1. KRu2S6 in Fd-3m: MACE-MPA-0 (machine-learned potential) (remark: without LO-TO splitting) maximum zone-center phonon frequency (no LO-TO splitting) 339 cm-1
2. TaNbCN in C2: SevenNet-l3i5 (machine-learned potential) cell volume per atom 11.4 Å3/atom
3. Te-I, +1.5% uniaxial strain along [11-20]: PBE+D3(BJ) cell volume per atom 32.0 Å3/atom; vs observed: unstrained Te (P3121): volume = 33.99 Å³/atom (diffraction)
4. In2Ga3P2As3 in Imm2, at 1 GPa: PET-OMat-S (machine-learned potential) cell volume per atom 24.4 Å3/atom
5. Na2O in Pn-3m: SevenNet-l3i5 (machine-learned potential) (remark: without LO-TO splitting) maximum zone-center phonon frequency (no LO-TO splitting) 422 cm-1
6. Hg4Se3S in P-43m, +2.4% biaxial strain in the (001) plane: revPBE+D3(BJ) calculated band gap 0.00 eV
7. GaBP2 in P3m1: SevenNet-0 (machine-learned potential) cell volume per atom 15.6 Å3/atom
8. FeCo2Ni in P4/mmm, -0.5% biaxial strain in the (100) plane: PBEsol net magnetization 1.57 μB/atom
9. NiAg3 in I4/mmm: EAM (force field) lowest zone-center optical phonon frequency (negative if imaginary) 115.5 cm-1
10. Mo2TaNbO8 in Cmm2, -4.5% biaxial strain in the (001) plane, other dimensions held: LDA average DOS within approximately ±0.4 eV of the Fermi level 0.306 states/eV per atom, average in-plane normal stress (+ tensile, − compressive) -31.04 GPa
11. KHgAs in P63mc, on the lattice of KSnAs: PBEsol (remark: doubtful) average DOS within approximately ±0.2 eV of the Fermi level 0.461 states/eV per atom
12. beta-Sn3N4: MACE-MPA-0 (machine-learned potential) Voigt–Reuss–Hill shear modulus 36.56 GPa, E_VRH 100.2 GPa, energy difference ΔE with respect to the P31c phase -2.74 meV atom⁻¹, Poisson's ratio νH in the Hill approximation 0.370, Vickers hardness HV from an empirical formula 5.521 GPa, aggregate compressional wave velocity VP 5.561 km/s; vs observed: Sn3N4 (γ, spinel, Fd-3m): shear modulus = 64 GPa (nanoindentation), Vickers hardness = 11 GPa
13. 4H-GeC, -2% biaxial strain in the (0001) plane: PBEsol calculated lowest direct bandgap 3.516 eV
14. Ba2OI2 in Cmmm, +2% uniaxial strain along [010]: PET-MAD-S 1.6 (machine-learned potential) cell volume per atom 35.1 Å3/atom
15. W2S3Se in Pmm2, -1% uniaxial strain along [001]: PBE+D3(BJ) maximum first-shell bond length around selenium 2.523 Å, mean lateral strain ε_lat 0.172 %
16. CaMg4Yb in P-6m2: PET-OMat-S (machine-learned potential) B0 35 GPa
17. Na6SbBi in P-6m2, -1% uniaxial strain along [0001]: PET-MAD-S 1.6 (machine-learned potential) (remark: without LO-TO splitting) maximum zone-center phonon frequency (no LO-TO splitting) 209 cm-1
18. zinc blende SiC, +3% uniaxial strain along [110]: GFN1-xTB (tight binding) (remark: without LO-TO splitting) maximum zone-center phonon frequency (no LO-TO splitting) 687 cm-1; vs observed: unstrained SiC (3C (zinc blende), F-43m): highest zone-centre phonon = 797.5 cm⁻¹ (292 K, FTIR reflectance)
19. Sn3SiO8 in Cmmm: SevenNet-0 (machine-learned potential) formation energy from the elements -1.86 eV per atom
20. VNbO4 in Cmmm: MACE-MPA-0 (machine-learned potential) cell volume per atom 11.6 Å3/atom
21. GeHf2O6 in C222: PBEsol calculated band gap 4.31 eV
22. HfTaNbN3 in Cm, +2.25% shear strain between [001] and [010]: MACE-MPA-0 (machine-learned potential) strain energy 2.930 meV atom⁻¹, shear stress 3.771 GPa
23. NbW2MoSe8 in Pmm2: GFN1-xTB (tight binding) cell volume per atom 18.7 Å3/atom
24. Rb2ZrF6 in P-3m1: HSE03 calculated lowest direct bandgap 8.718 eV